- Bi2ZnBa2 (Ibam, orthorhombic): HSE06 calculated band gap 0.57 eV
- Nb2La3N6 (I4/mmm, tetragonal): PBE volume 15.3 Å³/atom [observed: volume = 15.17 Å³/atom (155 K, diffraction)]
- CoLa2Ba2Te2O12 (R-3, rhombohedral): r²SCAN+U largest atomic moment 2.62 μB, magnetisation 0.00 T, lead of parallel spins over the best other order -6 meV per magnetic atom [observed: ordered moment = 0.63 μB (for Co, 1.6 K, powder neutron diffraction), saturation moment per atom = 0.1105 μB (powder, in a saturating field, 1.3 K, pulsed-field magnetisation)]
- NiK2XeO6 (Fm-3m, cubic): r²SCAN+U magnetic moment 0.00 μB/atom
- VPbTlO4 (Ama2, orthorhombic): r2SCAN volume 18.4 Å³/atom
- Fe2RbF6 (Imma, orthorhombic): r2SCAN density 3.68 g/cm³, cohesive energy 4.40 eV/atom, states at Fermi level 0.64 per eV per atom
- Co5F14 (P-1, triclinic): r²SCAN+U density 3.85 g/cm³
- SnMn2N4 (Fd-3m, cubic): r2SCAN largest atomic moment 2.60 μB, magnetisation 0.00 T, lead of parallel spins over the best other order -11.9 meV per magnetic atom